1. demicheleite-(Cl) (BiSCl), (001) biaxial strain, ε_∥ = +3%, ε_⊥ = 0: PBE0@PBE calculated bandgap energy 3.13 eV [expt.: unstrained BiSCl (Pnma): band gap = 1.89 eV (experimental value quoted from Springer Materials)]
2. Rb3NbO8 (space group No. 121): PBEsol minimum optical phonon frequency ω_min at the Γ point (imaginary modes negative) 32.82 cm-1, average high-frequency dielectric constant 2.836, zero-frequency electronic refractive index (directional average) 1.684, birefringence n_∥ − n_⊥ relative to the optic axis -0.010
3. HfGeSi4N8 (space group Pm), +1.5% uniaxial strain along [010]: PBEsol calculated bandgap energy 2.68 eV
4. Au2GaAlS4 (space group No. 82): PBE average volume per atom 21.5 Å³ per atom
5. In4P2AsSb (space group No. 8): GFN1-xTB (tight binding) minimum optical phonon frequency ω_min at the Γ point (imaginary modes negative) -30.84 cm-1
6. Mg2Cd2Se3Te (space group P3m1): PBE reciprocal of the direction-averaged inverse hole effective mass 0.419 m_e
7. HfSiO4 (space group I-4m2): LDA bulk elastic modulus 224 GPa
8. GeBiInTe4, 2D sheet, +0.5% in-plane biaxial strain: LDA electron effective mass m* 0.24 m_e
9. SnWO5 (space group No. 107): r2SCAN (remark: doubtful: it includes the strain energy of another functional's geometry) formation energy -1.86 eV per atom
10. Ge3SiC2 (space group No. 156), at 3 GPa: PET-MAD-S 1.6 (machine-learned potential) average volume per atom 14.5 Å³ per atom
11. ZrP2 (space group No. 62): PBE average volume per atom 16.8 Å³ per atom [expt.: volume = 16.69 Å³/atom (diffraction)]
12. KSn3P3 (space group No. 62), -3.6% axial strain along [010] at fixed cross-section: PET-MAD-S 1.6 (machine-learned potential) strain energy per atom 10.94 meV atom⁻¹, uniaxial tensile stress (negative in compression) -3.435 GPa